How well do first-principles methods describe Sr4(CN2)N2 (Pnma)?

Volume: calculated: r2SCAN+rVV10 18.39 Å³/atom; DFT (r2SCAN) 18.75 Å³/atom; hybrid DFT (HSE06) 18.93 Å³/atom | expt.: 18.72 Å³/atom (150 K, diffraction)